Computed values

formula  symmetry  system  expt.  method  remark  VBM depth below vacuum [eV]
CaCl2-type CaBr2  Pnnm  (001) surface, 8.6 Å film  -  PBE+D3(BJ)  -  6.7
Sn₂Ge₂SeS₇  -  freestanding sheet  -  LAK  doubtful  6.8
rutile TiO₂  P4₂/mnm, #136  (100) surface, film 7.0 angstroms in thickness  TiO2 (P42/mnm): ionisation energy 8.2 eV ((110) face)  WC  -  7.7
ScAuGe  P63mc  (11-20) surface, 8.6 Å film  -  rev-vdW-DF2  -  4.4
KCl  -  (110) film, about 9 Å thick, with Na for the outermost K  -  GGA-PBEsol  -  6.3
TlGaSeTe  P4/mbm, #127  (100) surface, film 4.2 angstroms in thickness  -  HSE06@PBE  -  5.7
2H-SnS₂  -  freestanding sheet, thickness 1 layer  SnS2 (P-3m1): ionisation energy 6.44 eV (single crystal, 300 K, slight surface contamination, possible band bending, XPS)  HSE  -  7.4
rock-salt SrTe  -  (110) surface, film 11.7 angstroms in thickness  -  vdW-DF  -  3.7